{"compound": "Au8Br8Cs8I15Os", "space_group": "#8", "method": "hybrid DFT (HSE06)", "calculated bandgap energy [eV]": 0.56}
{"compound": "FeCo7", "space_group": "Fm-3m", "system": "interstitial Be", "method": "DFT (r2SCAN)", "binding energy for single-Be insertion [eV]": -2.46, "volume change on inserting one Be atom [Å^3]": 8.1, "net cell magnetic moment change ΔM for one added Be atom [μ_B]": -0.97}
{"compound": "HfN2Sc", "space_group": "#166", "method": "DFT (r2SCAN)", "elongation ratio of the Wulff shape": 1, "equilibrium morphology flatness": 1, "area fraction of the dominant facet family in the Wulff shape [%]": 100, "mean surface energy of the equilibrium morphology [J/m²]": 1.565, "energy of formation of a 5 nm nanocrystal [eV atom⁻¹]": -1.962, "particle sphericity from the Wulff construction": 0.81}
{"compound": "CoFe4O16Rh3Zn4", "space_group": "#12", "method": "hybrid DFT (HSE06)", "largest local moment [μ_B]": 4.05, "saturation magnetisation μ_0M_s [T]": 0.00, "energetic preference for ferromagnetism over the lowest-lying alternative ordering [meV per magnetic atom]": -5}
{"compound": "Sn3GeO8", "space_group": "Immm", "system": "interstitial Ga", "method": "the study of a defect (r2SCAN, against HSE06's band edges)", "ΔEf of the defect at midgap under optimal growth conditions for its formation [eV]": -0.58, "interstitial formation energy at mid-gap (elemental reference) [eV]": -1.70}
{"compound": "Al2O6Se", "space_group": "#136", "method": "r2SCAN+rVV10", "shear elastic modulus [GPa]": 158, "Young's modulus [GPa]": 387}
{"compound": "AuPd2Sn2", "space_group": "#156", "method": "DFT (r2SCAN)", "B0 [GPa]": 114}
{"compound": "KBrF4", "space_group": "I4/mcm", "system": "face: (0 0 1)", "method": "a learned potential, on slabs that it relaxed and DFT didn't", "average surface energy of the equilibrium crystal shape from slabs relaxed with a machine-learned potential rather than DFT [J/m²]": 0.23, "surface area share of the dominant form in the equilibrium morphology (slabs relaxed by ML potential, not DFT) [%]": 63, "flatness of the Wulff polyhedron based on surface slabs relaxed only with a machine-learned force field": 1, "equilibrium morphology elongation (slabs optimised with an ML potential, not with DFT)": 1.291, "Wulff shape sphericity (MLIP-relaxed slabs, no DFT relaxation)": 0.89, "A({001})/A_total in the Wulff construction (slabs relaxed by MLIP only, not DFT) [%]": 0.00}
{"compound": "Cu7Ge", "space_group": "#225", "system": "N_{i}", "method": "DFT (r2SCAN)", "binding energy for single-N insertion [eV]": -2.14, "volume change on inserting one N atom [Å^3]": 9.9, "net cell magnetic moment change ΔM for one added N atom [μ_B]": 0.00}
{"compound": "Er3Pd8Sb4", "space_group": "Fm-3m", "system": "(210) surface", "method": "DFT (r2SCAN)", "specific surface energy [J/m²]": 1.19}
{"compound": "AuGeI5", "space_group": "#15", "method": "G0W0 from r2SCAN (with r2SCAN's spin-orbit coupling added)", "calculated direct QP gap (G₀W₀+SOC) [eV]": 2.66, "calculated energy of the minimum direct gap above Eg in G₀W₀ with SO coupling [eV]": 0.09}
{"compound": "Al2O4Zn spinel", "method": "hybrid DFT (HSE06)", "heat of formation [eV atom⁻¹]": -2.76, "observed": "formation enthalpy -2071 kJ/mol (298 K)"}
{"compound": "(001) NiRb2Se4Ta surface", "space_group": "#70", "method": "DFT (r2SCAN)", "ionization potential [eV]": 3.85}
{"compound": "Al2S4Zn", "space_group": "#82", "method": "DFT (r2SCAN)", "V/N [Å³/atom]": 20.8, "observed": "Al2S4Zn (Fd-3m): volume 17.88 Å³/atom (diffraction)"}
{"compound": "BC4MoTi4", "space_group": "#87", "method": "DFT (r2SCAN)", "density [g/cm3]": 5.58, "E_coh [eV atom⁻¹]": 6.89, "electronic DOS g(EF) [per eV per atom]": 0.286}
{"compound": "perovskite CaHfO3", "method": "an estimate of Ce³⁺'s light (r2SCAN+U ΔSCF and a learned potential's force constants, scaled to measurement)", "est. Ce(III) 5d-to-4f transition energy in emission [eV]": 3.28}
{"compound": "Hf4O", "space_group": "#215", "system": "spin polarisation off", "method": "DFT (r2SCAN)", "heat of formation [eV atom⁻¹]": -0.96}
{"compound": "CrO6Ti2", "space_group": "#2", "method": "r2SCAN+U", "remark": "the magnetic order is undecided", "largest local moment [μ_B]": 1.78, "saturation magnetisation μ_0M_s [T]": 0.24, "energetic preference for ferromagnetism over the lowest-lying alternative ordering [meV per magnetic atom]": 1}
{"compound": "As7Ga8Sb", "space_group": "#216", "system": "F_{i}", "method": "the study of a defect (r2SCAN, against HSE06's band edges)", "ΔEf of the defect at midgap under optimal growth conditions for its formation [eV]": 1.30, "interstitial formation energy at mid-gap (elemental reference) [eV]": -2.41}
{"compound": "B4F9P", "space_group": "#62", "method": "DFT (r2SCAN)", "shear elastic modulus [GPa]": 5, "Young's modulus [GPa]": 11}
{"compound": "PtSmSn", "space_group": "#62", "method": "DFT (r2SCAN)", "V/N [Å³/atom]": 22.6}
{"compound": "NaPb4Rb3", "space_group": "#63", "method": "DFT (r2SCAN)", "heat of formation [eV atom⁻¹]": -0.35}
{"compound": "O9Sc2V4", "space_group": "#165", "method": "DFT (r2SCAN)", "net spin moment [μ_B/atom]": 0.00}
{"compound": "KPdSn3", "space_group": "I4mm", "system": "(001) surface", "method": "DFT (r2SCAN)", "r2SCAN energy change on adsorption of CO2 without dissociation [eV]": -0.58}
{"compound": "CaPd2Ag", "space_group": "I4/mmm", "system": "(114) surface", "method": "DFT (r2SCAN)", "specific surface energy [J/m²]": 0.94}
{"compound": "(1-14) CaHg3Mg8Se12 surface", "space_group": "#1", "method": "DFT (r2SCAN)", "specific surface energy [J/m²]": 0.44}
{"compound": "KNF5", "space_group": "P-1", "system": "(101) surface", "method": "DFT (r2SCAN)", "remark": "perhaps lowered by a distortion", "specific surface energy [J/m²]": 0.26}
{"compound": "Mg2P3Sr2", "space_group": "#12", "method": "r2SCAN+rVV10", "V/N [Å³/atom]": 23.8}
{"compound": "AlAuCd2S4", "space_group": "#121", "method": "a fit to the RPA's screening (on r2SCAN's bands)", "screening parameter μ [Å⁻¹]": 1.25}
{"compound": "CaMgO6Ti2", "space_group": "#146", "method": "hybrid DFT (HSE06)", "heat of formation [eV atom⁻¹]": -3.16}
{"compound": "HgMg3Te4", "space_group": "#215", "system": "Tl_{Mg}", "method": "the study of a defect (r2SCAN+rVV10, along one configuration coordinate)", "full width at half maximum of the defect emission at 300 K [eV]": 0.32, "HR factor of the defect": 20.6}
{"compound": "NiPdTe", "space_group": "#11", "method": "DFT (r2SCAN)", "heat of formation [eV atom⁻¹]": -0.17}